formula; space group; case; functional; remark; result; experimental value
HgZn₃Se₂Te₂; R3m, #160; -; Stillinger-Weber (force field); without LO-TO splitting; ω_max(Γ) 311 cm^-1; -
La₈Y₂Sb₂SeS₃; C2/m, #12; -; HSE06; -; density of states within about 0.4 eV of the Fermi energy 0.738 states/eV per atom; -
BaIrF6; R-3m; +3% uniaxial strain along [11-20]; PBEsol; -; "density of states within about 0.2 eV of the Fermi energy 0.924 states/eV per atom; spin polarization near EF -97.83 %; max. atomic spin moment ms 0.688 μB; ΔE vs. the undeformed cell 1.899 meV per atom; σ_uniaxial (tensile > 0) 1.532 GPa"; -
Nb-Cr compound Nb₃Cr₂; P4/mmm, #123; -; WC; -; density of states within about 0.2 eV of the Fermi energy 0.986 states/eV per atom; -
C7H5IO2; P21; -; PET-OMat-S+D3(BJ) (machine-learned potential); without LO-TO splitting; ω_max(Γ) 3112 cm^-1; -
wurtzite InSb; P6₃mc, #186; -; r2SCAN; -; "a 4.624 Å; cell parameter along the c axis 7.610 Å; density 5.574 g/cm^3; average nearest-neighbor distance 2.837 Å; shortest Sb–neighbor distance in the first coordination shell 2.837 Å; maximum first-shell Sb–neighbour separation r_max 2.847 Å"; "InSb (P63mc): a = 4.571, c = 7.522 Å (nanostructure, X-ray diffraction); InSb (cubic, F-43m): density = 5.775 g/cm³ (300 K)"
Ir₅Ni₂Si₂Ge₂; P3m1, #156; -; LDA; -; density of states within about 0.4 eV of the Fermi energy 0.716 states/eV per atom; -
Hf-Cr-Ir compound Hf₂CrIr; P4/mmm, #123; -; vdW-DF-C09; -; "density of states within about 0.2 eV of the Fermi energy 0.761 states/eV per atom; mean Fermi velocity ⟨vF⟩ 3.199 10⁵ m/s; spin polarization near EF -45.90 %; max. atomic spin moment ms 1.073 μB"; -
Y-Au-Zn compound Y₄AuZn; P4/mmm, #123; -; HSE06; doubtful: it includes the strain energy of another functional's geometry; formation energy -0.41 eV per atom; -
TiSnZrS₆ (titanium tin zirconium sulfide); P3̄1c, #163; -; MS-PBEl; -; me* 0.74 m_e; -
Mg₃Zn₃S₄Se₂; P3m1, #156; -1% uniaxial deformation along [11̄00]; r2SCAN; -; atomic volume 22.1 Å³ per atom; -
In₂AlTeSe₂; Cm, #8; -1% (001) biaxial strain; HSE06+D3; -; "a 20.75 Å; b 3.986 Å; cell parameter along the c axis 9.055 Å; density 4.984 g/cm^3; average nearest-neighbor distance 2.604 Å; shortest In–neighbor distance in the first coordination shell 2.609 Å"; -
CsHTe; P2₁/m, #11; -; HSE06; -; formation energy -0.64 eV per atom; -
ZrSeTe; P2₁/m, #11; pressurized to 8 GPa; r2SCAN+D3(BJ); -; density of states within about 0.2 eV of the Fermi energy 0.218 states/eV per atom; -
Ti-Co compound Ti₃Co₁₃; P6̄m2, #187; pressurized to 16 GPa; SOGGA; -; net spin moment 0.88 μB/atom; -
BaCa₂AlO₄F; I4/mcm, #140; -; HSE06; -; formation energy -3.24 eV per atom; -